First-principles data

When gallium on the zinc site (Ga_Zn) in a sheet of ZnSnSSe (sublattice concentration 1/9) is calculated with HSE (remark: doubtful: the run may have ended in a false, metastable or unconverged electronic or spin state), the calculated widest gap near the Fermi level is 1.645 eV and the largest spin moment on one atom is 0.089 μB.
When B substituting for C in CN in Pnnm (1 in 16) is calculated with HSE, the calculated widest gap near the Fermi level is 4.361 eV and the calculated gap between filled and empty levels is 0.000 eV.
We ran r²SCAN on a 2D sheet of ThSrBr6 and found that its calculated widest gap near the Fermi level is 2.837 eV and its calculated gap between filled and empty levels is 2.837 eV.
When germanium on the phosphorus site (Ge_P) (site 4 of 5) in GaIn5P5As in P3m1 (sublattice concentration 1/20) is calculated with r²SCAN, the calculated widest gap near the Fermi level is 0.266 eV.
We ran HSE on Sr2SbBr in R-3m and found that its calculated widest gap near the Fermi level is 1.586 eV and its calculated gap between filled and empty levels is 1.586 eV.
When Sn substituting for V in Zn3V2O8 in Cmce (1 in 4) is calculated with optB88-vdW (remark: doubtful: the moment doesn't fit the electron count, so bands are partly filled on this k-mesh), the calculated widest gap near the Fermi level is 2.757 eV and the calculated gap between filled and empty levels is 0.000 eV. In experiments on undoped Zn3V2O8 (Cmce), the band gap is 2.96 eV (powder, UV-vis absorption edge with integrating sphere).
When Sr2GeO4 in P21/m is calculated with DD-RSH-CAM, the calculated widest gap near the Fermi level is 7.210 eV and the calculated gap between filled and empty levels is 7.210 eV.
We ran r²SCAN on neutral interstitial calcium (Ca_i) in ZnCaAsH in R-3m (cell size N_atoms = 56) and found that its calculated widest gap near the Fermi level is 1.228 eV and its calculated gap between filled and empty levels is 0.000 eV.
When aluminum on the boron site (Al_B) (site 2 of 2) in NiB4O7 in Cmcm (sublattice concentration 1/16) is calculated with DD-r2SCANH (remark: doubtful), the calculated widest gap near the Fermi level is 6.604 eV.
We ran HSE06+D3(BJ) on a neutral vacant selenium site (Va_Se) (site 1 of 3) in Sn2HfSe6 in P-3m1 (cell size N_atoms = 36) (remark: doubtful: the moment doesn't fit the electron count, so bands are partly filled on this k-mesh) and found that its calculated widest gap near the Fermi level is 0.405 eV, its calculated gap between filled and empty levels is 0.000 eV, its net spin moment of the cell is 1.5 μB and its largest spin moment on one atom is 0.201 μB.
When sulfur on the oxygen site (S_O) (1-fold site) in Ag3AsO4 in R3c (sublattice concentration 1/16) is calculated with HSE, the calculated widest gap near the Fermi level is 1.591 eV and the calculated gap between filled and empty levels is 1.591 eV. As measured, undoped Ag3AsO4 (P-43n) has a band gap of 1.6 eV (powder).
We ran DD-RSH-CAM on sulfur on the oxygen site (S_O) (next to 2 Nb) in BiNb2K3O9 in P-3m1 (sublattice concentration 1/18) (remark: doubtful) and found that its calculated widest gap near the Fermi level is 1.300 eV.
When WSnO5 in C2 is calculated with WC, the calculated widest gap near the Fermi level is 2.244 eV and the calculated gap between filled and empty levels is 2.244 eV.
When vanadium on the germanium site in alpha-PbO2-type GeO2 in Pbcn (sublattice concentration 1/8) is calculated with GW (G0W0@r2SCAN) (remark: doubtful), the calculated widest gap near the Fermi level is 1.954 eV. In experiments on undoped GeO2 (rutile, P42/mnm), the band gap is 4.6 eV (single crystal, spectroscopic ellipsometry).
We ran HSE on zirconium on the niobium site (Zr_Nb) in NbKO3 in Fd-3m (sublattice concentration 1/8) and found that its calculated widest gap near the Fermi level is 4.377 eV, its calculated gap between filled and empty levels is 0.000 eV, its net spin moment of the cell is 1 μB and its largest spin moment on one atom is 0.067 μB.
We ran HSE on nitrogen on the oxygen site (N_O) (site 1 of 3) in MgO in Ibam (sublattice concentration 1/24) (remark: doubtful) and found that its calculated widest gap near the Fermi level is 2.554 eV. Measurements on undoped MgO (rock-salt, Fm-3m) find a band gap of 8.0 eV (approximate value).